Simulation summary

[LDA] hexagonal Ti6BSb2 [#189]: volume = 15.9 Å³/atom
[WC] tetragonal rutile SnO2: volume = 12.6 Å³/atom; vs experiment: volume 11.92 Å³/atom (diffraction)
[vdW-DF-cx] rhombohedral barium cadmium oxide BaCdO2 [#166]: volume = 16.6 Å³/atom; vs experiment: BaCdO2 (Pnma): volume 16.86 Å³/atom (diffraction)
[PET-OMat-S+D3(BJ) (machine-learned potential)] triclinic CuAlCOCl4 [#2]: volume = 23.0 Å³/atom; vs experiment: volume 24.41 Å³/atom (298 K, diffraction)
[revTPSS] trigonal lithium tin fluoride Li2SnF6 [#162]: volume = 10.8 Å³/atom
[HSE06+D3(BJ)] trigonal Sn3Se4Te2 [#164], uniaxial [11-20] strain of -1.6%: volume = 26.1 Å³/atom
[SevenNet-l3i5+D3(BJ) (machine-learned potential)] RbK3Zn2As2H2 [Pm]: volume = 25.4 Å³/atom
[r²SCAN] Sr2Zn3NiSi4N2 [C222]: volume = 16.2 Å³/atom
[OFR2] cubic magnesium copper phosphide MgCuP [#216]: volume = 16.0 Å³/atom
[PBEsol] Y3Zn [P4/mmm]: volume = 26.5 Å³/atom
[PBEsol] ZrZnPb2 [P4/mmm], at 1.5 GPa: volume = 22.0 Å³/atom
[PET-MAD-S 1.6 (machine-learned potential)] orthorhombic BeGePAs [#24]: volume = 18.7 Å³/atom